Computed values

Crystal  Space group  Case  Functional  Remark  V/N [A^3/atom]  experiment
BaCO3 (barium carbonate)  R32, rhombohedral  -  DFT-PBEsol  -  16.9  BaCO3 (Pnma): volume = 15.19 Å³/atom (diffraction)
B1 silicon carbide  -  -  DFT (LDA)  -  8.1  SiC (R3m): volume = 10.33 Å³/atom (diffraction)
Zr2HfPb3O9  Cmmm, orthorhombic  -  SevenNet-0 (machine-learned potential)  -  14.8  -
Mg  Fm-3m  -  optB88-vdW  -  22.8  Mg (P63/mmc): volume = 23.79 Å³/atom (diffraction)
Pt  Fm-3m  -  AM05  -  14.9  volume = 15.09 Å³/atom (diffraction)
Zr3LaSi4  Pm, monoclinic  -0.75% biaxial strain in the (001) plane  PET-MAD-S 1.6 (machine-learned potential)  -  19.3  -
SnAgCoSb  Pmn21, orthorhombic  -  DFT-PBE  -  19.8  -
R8 germanium  -  +3% biaxial strain in the (0001) plane  Tersoff (force field)  -  22.5  unstrained Ge (Fd-3m): volume = 22.63 Å³/atom (298 K, diffraction)
Al2B3N5  R3m, rhombohedral  +1.5% uniaxial strain along [0001]  SevenNet-0 (machine-learned potential)  -  7.8  -
Al2YScO6  P-3m1, trigonal  +0.8% biaxial strain in the (11-20) plane  DFT-PBEsol  -  11.1  -
SrTiO3  P4mm  -  r2SCAN+rVV10  doubtful  11.9  SrTiO3 (Pm-3m): volume = 11.91 Å³/atom (diffraction)
Zn4SSe2Te  Ama2, orthorhombic  -  Stillinger-Weber (force field)  -  23.5  -
GeSi5C6  P3m1, trigonal  -  PET-OMAD-S+D3(BJ) (machine-learned potential)  -  10.4  -
wurtzite gallium arsenide  -  -  PBE+D4  -  22.7  GaAs (F-43m): volume = 22.59 Å³/atom (diffraction)
In (indium)  Im-3m, cubic  -  DFT-PBEsol  -  26.2  In (I4/mmm): volume = 26.02 Å³/atom (diffraction)
hcp Sc  P63/mmc  -  DFT-PBE  -  24.6  volume = 24.81 Å³/atom (diffraction)
NiC3N4  I-42m, tetragonal  at 4 GPa  DFT-PBE  -  6.4  -
Mo4V  Fmmm, orthorhombic  -3% uniaxial strain along [100]  PET-OMAD-S (machine-learned potential)  -  14.7  -
Hg3Zr  Pm-3m, cubic  -  DFT-PBE  -  22.1  volume = 20.79 Å³/atom (diffraction)
TiSi2O6  C222, orthorhombic  C222 order with 33% unlike pairs  DFT-PBE  -  16.0  -
M'-yttrium tantalate  -  -1% uniaxial strain along [010]  DFT-PBE  -  12.5  unstrained YTaO4 (P2/c): volume = 12.25 Å³/atom (diffraction)
Ga2AuFe  P4/mmm, tetragonal  -  DFT-PBE  -  14.8  -
Ag  Fm-3m  -  DFT-PBEsol  -  16.7  volume = 17.05 Å³/atom (293 K, diffraction)
CrHf3Ho2Sb3  P63/mcm, hexagonal  -  DFT-PBE  -  22.2  -